Simulation summary

Os4GeSn3 (#146) by MACE-MPA-0 (machine-learned potential) → energy of formation 0.31 eV per atom
Ta3Nb2VN6 (#157) by AM05 (remark: doubtful: it includes the strain energy of another functional's geometry) → energy of formation -1.22 eV per atom
chromium antimony trisulfide (CrSbS3) (#156), freestanding sheet, 1-layer-thick film by LDA (remark: doubtful: it includes the strain energy of another functional's geometry) → energy of formation -0.28 eV per atom
NiSe (P4/nmm), sheet, 1 layer by MACE-MPA-0 (machine-learned potential) (remark: doubtful: it includes the strain energy of another functional's geometry) → energy of formation -0.14 eV per atom
Pt2Se3Te (#156), freestanding sheet, 1-layer-thick film by PET-OMat-S (machine-learned potential) (remark: doubtful: it includes the strain energy of another functional's geometry) → energy of formation -0.37 eV per atom
MgZnHf4N6I2 (#139) by r2SCAN+SOC (remark: doubtful: it includes the strain energy of another functional's geometry) → energy of formation -1.27 eV per atom
Pd6Si2Ge (#174) by PBE (remark: doubtful: it includes the strain energy of another functional's geometry) → energy of formation -0.63 eV per atom
γ-titanium aluminide (#123) by PBEsol → energy of formation -0.41 eV per atom [experiment: formation enthalpy = -72.7 kJ/mol]
Sc3GaIn2N6 (Pm) by RPBE (remark: doubtful: it includes the strain energy of another functional's geometry) → energy of formation -0.61 eV per atom
Ga3Al3Sb5P (#8) by PET-OMAD-S (machine-learned potential) → energy of formation -0.15 eV per atom
ScSbSeTe2 (#160) by LAK (remark: doubtful: it includes the strain energy of another functional's geometry) → energy of formation -0.65 eV per atom
SnPb3O4 (#107) by LDA (remark: doubtful: it includes the strain energy of another functional's geometry) → energy of formation -1.44 eV per atom
Au2P3 (#12) by revPBE (remark: doubtful: it includes the strain energy of another functional's geometry) → energy of formation -0.11 eV per atom [experiment: formation enthalpy = -97.5 kJ/mol (298 K, relative to white phosphorus)]
In5GaTe3Se3, freestanding sheet by rSCAN (remark: doubtful: it includes the strain energy of another functional's geometry) → energy of formation -0.55 eV per atom
SrCu2S2 (#139) by PET-OMat-S (machine-learned potential) → energy of formation -0.91 eV per atom